DFT results

Within DFT-PBEsol, Na5PS4Br2 (Amm2, no. 38) is found to have a largest longitudinal piezoelectric stress coefficient of 0.61 C/m², a hydrostatic piezoelectric coefficient of 8.9 pC/N, a largest coupling of a longitudinal thickness vibration of 16.0 %, a largest coupling of a shear thickness vibration of 64.6 %, a largest transverse coefficient e31,f of a clamped film of 1.26 C/m² and a largest harvesting figure e31,f²/ε of 11.8 GPa.

SrPbO2 (C2/c) was studied in DFT-r2SCAN (remark: without LO-TO splitting), where its highest zone-center phonon equals 381 cm⁻¹.

Within DFT-HSE06, KSbBr4 (P2/c, no. 13) is found to have a calculated least direct gap of 3.72 eV.

Within r²SCAN+rVV10, Ag2ZnTeI2 (Pmn21, no. 31) is found to have a density-of-states mass of the electrons of 0.16 mₑ, an electron mass in the lightest direction of 0.17 mₑ, an electron mass in the heaviest direction of 0.17 mₑ, an electrons' distance to the next band at their edge of 1.14 eV, a density-of-states mass of the holes of 1.16 mₑ and a hole mass in the lightest direction of 0.41 mₑ.

Within DD-r²SCANH with spin-orbit coupling, Li2SnSe3 (Cc, no. 9) is found to have a calculated band gap of 2.69 eV.

ScCrC2 (Pmmn) was studied in DFT-PBEsol (remark: the magnetic order is undecided), where its largest atomic moment equals 0.53 μB, its magnetisation equals 0.15 T, its size of the spin polarisation at Fermi level equals 5 % and its lead of parallel spins over the best other order equals 3 meV per magnetic atom.

RaBaZnN2 (C2/m, no. 12) was studied in HSE06 with spin-orbit coupling where it matters, where its electron effective mass equals 0.86 electron masses.

Within r²SCAN+rVV10, K5HfTe3Cl3 (P21/m, no. 11) is found to have a volume of 32.9 Å³ per atom.

Within DFT-HSE06, Y4N2S3 (P-3m1, no. 164) is found to have a calculated least direct gap of 2.66 eV.

Within DFT-r2SCAN, ScHfReC3 (P-6m2, no. 187) is found to have a magnetic moment of 0.00 μB per atom.

Within r²SCAN+rVV10, Y4CI5 (C2/m, no. 12) is found to have a volume of 30.4 Å³ per atom.

Within DFT-r2SCAN, Tl2InSb (P4/nmm) is found to have a magnetic moment of 0.00 μB per atom.

K2NaCl3 (Cmmm, no. 65) was studied in DFT-r2SCAN, where its formation energy equals -2.15 eV per atom.

M'-LuTaO4 (P2/c) was studied in DFT-r2SCAN, where its density equals 9.77 g/cm³, its energy above competing phases equals -64 meV/atom and its cohesive energy equals 7.47 eV/atom. In experiments on LuTaO4 (phase not stated), the density is 9.75 g/cm³.

CaYPS (P4/mmm, no. 123) was studied in DFT-HSE06, where its volume equals 22.9 Å³ per atom.

NaYZnSe3 (Cmcm, no. 63) was studied in DFT-HSE06, where its calculated band gap equals 2.97 eV.

Within r²SCAN+rVV10, Y2NiAs2 (P63/mmc, no. 194) is found to have a density of 6.28 g/cm³, an energy above competing phases of 34 meV/atom, a cohesive energy of 5.37 eV/atom and a states at Fermi level of 0.24 per eV per atom.

Within DFT-r2SCAN, Mg2Rh4TlGe (P4/mmm) is found to have a calculated band gap of 0.00 eV.

gold(I) iodide (P42/ncm, no. 138) was studied in r²SCAN+rVV10, where its electron effective mass equals 0.48 electron masses.

ErAlWO6 (P312) was studied in PBEsol, at 300 K with vibrations, where its volume at 300 K with vibrations by PBEsol equals 11.60 Å³ per atom.

K4H3(OH) (Cm, no. 8) was studied in rev-vdW-DF2, where its calculated band gap equals 3.68 eV.

Within optB86b-vdW, Ca3Cu2S2F4 (R-3m, no. 166) is found to have a volume of 15.1 Å³ per atom.

Within DFT-r2SCAN, calcium hydride chloride (P-6m2, no. 187) is found to have a volume of 17.1 Å³ per atom. As measured, CaHCl (P4/nmm) has a volume of 16.96 Å³/atom (diffraction).

BiSnTe (P-3m1) was studied in DFT-r2SCAN, where its density equals 7.65 g/cm³, its energy above competing phases equals 88 meV/atom, its cohesive energy equals 2.69 eV/atom and its states at Fermi level equals 0.04 per eV per atom.

LaPdCd (P-62m) was studied in DFT-r2SCAN, where its formation energy equals -0.73 eV per atom.

Within r²SCAN+rVV10, IrTeI (P3m1, no. 156) is found to have a formation energy of -0.20 eV per atom.

monoclinic yttrium niobate was studied in DFT-HSE06, where its volume equals 12.2 Å³ per atom. As measured, it has a volume of 12.22 Å³/atom (diffraction).

sodium antimony disulfide (P2/c, no. 13) was studied in DFT-r2SCAN, where its volume equals 23.8 Å³ per atom. As measured, NaSbS2 (P-1) has a volume of 23.95 Å³/atom (diffraction).

NaLaRhH6 (P42/mmc, no. 131) was studied in r²SCAN+rVV10, where its volume equals 10.6 Å³ per atom.

Within DFT-r2SCAN, sodium peroxide (P63/mmc, no. 194) is found to have a calculated least direct gap of 2.45 eV.

Within DFT-r2SCAN, Hf2CS MAX phase (P63/mmc, no. 194) is found to have a resistivity at 300 K of a square wire 8 nm wide in r2SCAN of 36.4 μΩ cm.

Within DFT-r2SCAN, TcOsB2 (P-6m2, no. 187) is found to have a formation energy of -0.31 eV per atom.